Computed values

## anti-CdCl2-type Cs2O in R-3m, rhombohedral, at 6 GPa
PET-OMat-S (machine-learned potential) results
mean atomic volume: 27.3 A^3/atom
lab value: Cs2O (R-3m) at ambient pressure: volume = 33.10 Å³/atom (diffraction)

## InBSb2 in P3m1
MACE-MPA-0 (machine-learned potential) results
mean atomic volume: 25.2 A^3/atom

## Ti3IrSi4 in Pm, monoclinic
PBE results
DOS within ~0.2 eV of EF: 0.552 states/eV per atom

## ordered Al0.5In0.5N in P2/m, monoclinic, P2/m order with 67% unlike pairs
PBEsol+D3 results
remark: doubtful: it includes the strain energy of another functional's geometry
ΔHf: -0.58 eV/atom

## Na3As in Fm-3m, cubic, -0.5% uniaxial strain along [110]
PBEsol results
lowest ω_opt(Γ) (< 0 if imaginary): 90.08 1/cm

## K2NiZrO4 in F-43m
PBE results
magnetization M: 0.26 μ_B/atom

## PtMoSe3Te in P3m1, trigonal
PBE+D3(BJ) results
mean atomic volume: 21.0 A^3/atom

## smithsonite (ZnCO3), -0.8% biaxial strain in the (0001) plane
r²SCAN results
lattice parameter along the a axis: 4.613 Å
lattice constant c: 15.08 Å
calculated density: 4.494 g/cm3
mean NN distance: 1.446 Å
minimum first-shell distance around C: 1.284 Å
longest C bond length in the first coordination shell: 1.284 Å
lab value: unstrained ZnCO3 (hexagonal, R-3c): density = 4.4 g/cm³ (293 K); unstrained ZnCO3 (smithsonite, R-3c): a = 4.653, c = 15.026 Å

## NiTaP2 in Pnma, orthorhombic
PBE results
lattice parameter along the a axis: 5.427 Å
b-axis lattice constant: 3.344 Å
lattice constant c: 12.16 Å

## Pt3NiAl4 in R3, rhombohedral, +0.5% biaxial strain in the (0001) plane
r²SCAN results
DOS within ~0.2 eV of EF: 0.182 states/eV per atom
E(ε) − E(0): 0.742 meV atom⁻¹
mean in-plane stress (negative in compression): 1.633 GPa

## ordered Mg0.25Zn0.75O in Pm, monoclinic
rigid-ion Morse (force field) results
mean atomic volume: 11.7 A^3/atom

## KLaRu2O6 in P4/mmm, tetragonal
r²SCAN results
remark: doubtful: it includes the strain energy of another functional's geometry
ΔHf: -1.94 eV/atom

## Ti10FeSb5 in I422, tetragonal
PBE results
magnetization M: 0.07 μ_B/atom

## rock-salt PbSe in Fm-3m
PBEsol results
Hill shear modulus: 30.49 GPa
E_Hill: 77.02 GPa
elastic modulus C11: 139.3 GPa
elastic modulus C12: 11.55 GPa
elastic modulus C44: 17.66 GPa
lab value: shear modulus = 26.2 GPa (isotropic average of measured elastic constants), Young's modulus = 65.2 GPa (300 K, ultrasonic pulse-echo), C11 = 124 GPa (300 K), C12 = 19.7 GPa (rock salt, 77.4 K), C44 = 15.9 GPa (rock salt, 298 K)

## vacancy-ordered double perovskite Cs2SnCl6, -1.2% biaxial strain in the (001) plane
r²SCAN results
me*: 0.60 mₑ

## tetragonal K2SnCl6, +1.5% uniaxial strain along [001]
PBE results
theoretical E_gap: 2.74 eV